First-principles data

At the r²SCAN level, yttrium thiophosphate in I-4, No. 82 (lattice parameters set to InPS4 values) shows a m_h* (harmonic average over directions) of 1.588 m₀. According to GGA-PBE, rock-salt NaBr in Fm-3m has a m_h* (harmonic average over directions) of 1.051 m₀. At the r²SCAN level, CuAu-I GaAlAs2 (ε_[001] = +0.8%, uniaxial) shows a m_h* (harmonic average over directions) of 0.190 m₀, a ΔE vs. the undeformed cell of 0.326 meV atom⁻¹ and a longitudinal stress in uniaxial tension (+) or compression (−) of 0.649 GPa. According to LDA, BInN2 in I-42d, No. 122 (remark: doubtful) has a m_h* (harmonic average over directions) of 0.886 m₀. According to PBE+D3(BJ), MoSeTe in R3m, No. 160 has a m_h* (harmonic average over directions) of 1.061 m₀, a VRH shear modulus G of 37.35 GPa, a Hill-averaged Young's modulus of 90.94 GPa, an elastic modulus C11 of 158.7 GPa and an elastic modulus C12 of 37.00 GPa. According to GLLB-SC, TiSiC2 in P3m1 (-1% uniaxial strain along [0001]) has a m_h* (harmonic average over directions) of 0.520 m₀. At the GGA-PBEsol level, chalcopyrite-type LiPN2 (+2% [100] uniaxial strain, lateral dimensions fixed) (remark: doubtful) shows a m_h* (harmonic average over directions) of 1.220 m₀. According to PBE+D3(BJ), berndtite (tin(IV) sulfide) in P-3m1, No. 164 (+1% biaxial strain parallel to (0001)) (remark: doubtful) has a m_h* (harmonic average over directions) of 0.469 m₀. According to GGA-PBEsol, LiMgAs in F-43m, No. 216 (at 20 GPa) has a m_h* (harmonic average over directions) of 0.321 m₀. According to GGA-PBEsol, NaTaN2 in R-3m (-0.8% biaxial strain in the (11-20) plane) (remark: doubtful) has a m_h* (harmonic average over directions) of 0.347 m₀. According to r²SCAN, NaLi2Bi in Fm-3m has a m_h* (harmonic average over directions) of 0.175 m₀. At the GGA-PBE level, B1 strontium sulphide (ε_biax = +1.5% in the (001) plane, all other strains zero) shows a m_h* (harmonic average over directions) of 0.533 m₀. At the LDA (VWN) level, cuprite (copper(I) oxide) (-1% biaxial strain parallel to (001)) shows a m_h* (harmonic average over directions) of 0.359 m₀. In experiments on unstrained Cu2O (cuprite, Pn-3m), the hole mass is 0.58 m_e. According to LDA, MgCN2 in R-3m has a m_h* (harmonic average over directions) of 1.263 m₀. At the GGA-PBE level, moissanite-6H (silicon carbide) (+3% [0001] uniaxial strain, lateral dimensions fixed) shows a m_h* (harmonic average over directions) of 0.717 m₀. Experimentally, unstrained SiC (6H, P63mc) has a hole mass of 1 m_e (single overall value). At the GGA-PBEsol level, ScAl2N3 in I-4m2, No. 119 (remark: doubtful) shows a m_h* (harmonic average over directions) of 1.757 m₀. At the GGA-PBE level, cubic diamond (carbon) (+2% biaxial strain parallel to (001)) shows a m_h* (harmonic average over directions) of 0.335 m₀, a ΔE vs. the undeformed cell of 15.71 meV atom⁻¹ and a mean in-plane stress (negative in compression) of 21.22 GPa. In the lab, C (diamond, Fd-3m) shows a hole mass of 1.1 m_e (single crystal, 1e+16 carriers per cm³, 300 K, type IIb, p-type, optical). At the TPSS level, zincblende zinc sulphide in F-43m, No. 216 (-3% biaxial strain parallel to (001)) shows a m_h* (harmonic average over directions) of 0.384 m₀, a ΔE vs. the undeformed cell of 14.17 meV atom⁻¹ and a mean in-plane stress (negative in compression) of -2.799 GPa. In the lab, unstrained ZnS (zincblende, F-43m) shows a hole mass of 0.59 m_e (300 K). According to r²SCAN, ScInN2 in R3m, No. 160 has a m_h* (harmonic average over directions) of 0.935 m₀. According to GGA-PBEsol, B3 aluminum arsenide (ε_[001] = +0.5%, uniaxial) has a m_h* (harmonic average over directions) of 0.228 m₀, a VRH shear modulus G of 39.57 GPa, a Hill-averaged Young's modulus of 100.3 GPa, a ΔE vs. the undeformed cell of 0.125 meV atom⁻¹ and a longitudinal stress in uniaxial tension (+) or compression (−) of 0.364 GPa. Measurements on unstrained AlAs (F-43m) find a shear modulus of 42.4 GPa and a Young's modulus of 116 GPa. According to GGA-PBE, InAlN2 in P3m1, No. 156 has a m_h* (harmonic average over directions) of 0.421 m₀. According to LDA, Cd2ZnSe3 in I-4m2, No. 119 has a m_h* (harmonic average over directions) of 0.145 m₀. At the GLLB-SC level, ZB indium(III) phosphide shows a m_h* (harmonic average over directions) of 0.181 m₀. Experimentally, it has a hole mass of 0.6 m_e (300 K). According to r²SCAN, cubic boron arsenide (-1.2% biaxial strain parallel to (111)) has a m_h* (harmonic average over directions) of 0.221 m₀, a ΔE vs. the undeformed cell of 4.940 meV atom⁻¹ and a mean in-plane stress (negative in compression) of -4.836 GPa. According to r²SCAN, SrMg2N2 in P-3m1, No. 164 has a m_h* (harmonic average over directions) of 0.549 m₀. According to PBE+D3, germanium carbide in R-3m, No. 166 (ε_[0001] = +1.2%, uniaxial) has a m_h* (harmonic average over directions) of 0.311 m₀. According to GFN1-xTB (tight binding), GeSiC2 in P-4m2 (+1% uniaxial strain along [001], other dimensions held) has a m_h* (harmonic average over directions) of 0.649 m₀, a ΔE vs. the undeformed cell of 1.102 meV atom⁻¹ and a longitudinal stress in uniaxial tension (+) or compression (−) of 2.982 GPa. At the LDA level, AlB2N2P in I-4m2, No. 119 (ε_[100] = -1.2%, uniaxial) shows a m_h* (harmonic average over directions) of 0.357 m₀, a ΔE vs. the undeformed cell of 1.901 meV atom⁻¹ and a longitudinal stress in uniaxial tension (+) or compression (−) of -5.438 GPa. According to GGA-PBEsol, HfNiGe in F-43m, No. 216 has a m_h* (harmonic average over directions) of 0.532 m₀, a VRH shear modulus G of 90.91 GPa, a Hill-averaged Young's modulus of 229.1 GPa, an elastic modulus C11 of 275.0 GPa and an elastic modulus C12 of 101.5 GPa. At the GGA-PBE level, KTaO3 in Pm-3m (-1.2% biaxial strain in the (001) plane) (remark: doubtful) shows a m_h* (harmonic average over directions) of 1.436 m₀. According to WC, In2ScN3 in P-3m1, No. 164 has a m_h* (harmonic average over directions) of 0.407 m₀. According to GGA-PBEsol, MgZn2Se2Te in P3m1, No. 156 (lattice parameters set to CdZn2Se2Te values) has a m_h* (harmonic average over directions) of 0.240 m₀.